{"formula": "UAl3", "sg": "Pm-3m", "experiment": "formation enthalpy -114.3 kJ/mol", "xc": "PBE", "E_form [eV atom⁻¹]": -0.2}
{"formula": "pyrite-type OsTe2", "xc": "vdW-DF3-opt2", "E_form [eV atom⁻¹]": -0.1}
{"formula": "B2 RuGa", "experiment": "formation enthalpy -70.8 kJ/mol (give or take 0.024, by direct synthesis calorimetry)", "xc": "LDA", "E_form [eV atom⁻¹]": -0.3}
{"formula": "K2Zn(CN)4", "sg": "Fd-3m", "experiment": "formation enthalpy -100 kJ/mol (298 K)", "xc": "PBEsol", "E_form [eV atom⁻¹]": -0.1}
{"formula": "AlB2-type ZrB2", "experiment": "formation enthalpy -322.14 kJ/mol (AlB2 type, 298 K)", "xc": "r²SCAN-L", "E_form [eV atom⁻¹]": -1.0}
{"formula": "KCl", "experiment": "formation enthalpy -104.4 kcal/mol (from solid metal and gaseous halogen)", "xc": "revPBE+D3", "E_form [eV atom⁻¹]": -2.2}
{"formula": "cubic elpasolite Cs2KMnF6", "xc": "optB88-vdW", "E_form [eV atom⁻¹]": -3.0}
{"formula": "B1 TaC", "experiment": "formation enthalpy -144.1 kJ/mol (compiled thermochemical value)", "xc": "r²SCANh", "E_form [eV atom⁻¹]": -0.7}
{"formula": "CsCl-type CsBr", "sg": "Pm-3m", "experiment": "formation enthalpy -405.4 kJ/mol, or -2.101 eV/atom (298.15 K)", "xc": "optB86b-vdW", "E_form [eV atom⁻¹]": -1.9}
{"formula": "Heusler Rh2MnGe", "xc": "PET-OMATPES (a learned potential that was trained on r²SCAN), at its own relaxed structure and not DFT's", "E_form [eV atom⁻¹]": -0.6}
{"formula": "HfAu3", "sg": "Pmmn", "case": "using the r²SCAN-relaxed structure", "xc": "RPA", "E_form [eV atom⁻¹]": -0.5}
{"formula": "Ru3Sn7", "sg": "Im-3m", "xc": "HSE06+D3", "E_form [eV atom⁻¹]": -0.4}
{"formula": "CaV2O6", "sg": "C2/m", "experiment": "formation enthalpy -2.683 eV/atom (298 K)", "xc": "RPBE", "remark": "it relaxed far from the starting structure", "E_form [eV atom⁻¹]": -2.5}
{"formula": "monoclinic InNbO4", "xc": "vdW-DF3-opt2", "E_form [eV atom⁻¹]": -2.4}
{"formula": "PdGa", "sg": "P213", "experiment": "formation enthalpy -143 kJ/mol (give or take 0.024, by high-temperature direct synthesis calorimetry)", "xc": "revPBE", "E_form [eV atom⁻¹]": -0.6}
{"formula": "IrGe", "sg": "Pnma", "experiment": "formation enthalpy -0.3431 eV/atom (direct synthesis calorimetry)", "xc": "AM05", "E_form [eV atom⁻¹]": -0.3}
{"formula": "YbAgGe", "sg": "P-62m", "xc": "optB86b-vdW", "E_form [eV atom⁻¹]": -0.5}
{"formula": "SmPd2Al3", "sg": "P6/mmm", "xc": "r²SCAN+D4", "E_form [eV atom⁻¹]": -0.9}
{"formula": "SrFe2As2", "sg": "I4/mmm", "xc": "r²SCAN0", "E_form [eV atom⁻¹]": -0.8}
{"formula": "W5B21", "sg": "P6_3/m", "xc": "revPBE", "E_form [eV atom⁻¹]": -0.2}
{"formula": "1T-SnSe2", "sg": "P-3m1", "experiment": "formation enthalpy -121.34 kJ/mol, or -0.41919 eV/atom", "xc": "vdW-DF2", "E_form [eV atom⁻¹]": -0.2}
{"formula": "olivine Co2SiO4", "experiment": "formation enthalpy -353 kcal/mol, or -2.19 eV/atom (single crystal, 298 K)", "xc": "vdW-DF2", "E_form [eV atom⁻¹]": -1.8}
{"formula": "chalcopyrite CuGaSe2", "experiment": "formation enthalpy -316.6 kJ/mol", "xc": "vdW-DF-cx", "E_form [eV atom⁻¹]": -0.4}
{"formula": "rock-salt ThN", "sg": "Fm-3m", "experiment": "formation enthalpy -389 kJ/mol, or -2.02 eV/atom (NaCl type)", "xc": "rev-vdW-DF2", "E_form [eV atom⁻¹]": -1.7}